{"formula": "C15 MgZn2", "sg": "Fd-3m", "xc": "HSE06 hybrid DFT", "N(E) within ~0.2 eV of EF [states/eV per atom]": 0.204}
{"formula": "monoclinic ordered Y2As0.5Sb0.5Bi", "sg": "P2/m", "case": "at the lattice parameters of Sc4AsSbBi2", "xc": "r²SCAN+SOC", "N(E) within ~0.2 eV of EF [states/eV per atom]": 0.147}
{"formula": "rock-salt CTa", "lab value": "plasma energy = 7.9 eV (fit to optical phase data)", "xc": "r²SCAN+SOC", "N(E) within ~0.2 eV of EF [states/eV per atom]": 0.302, "mean Fermi speed [10⁵ m/s]": 9.907, "polarization-averaged intraband plasma energy [eV]": 8.420, "(ρλ)_avg over directions [10⁻¹⁶ Ω m²]": 7.006}
{"formula": "orthorhombic RhTa", "sg": "Pnma", "xc": "DFT-LDA", "N(E) within ~0.2 eV of EF [states/eV per atom]": 0.563}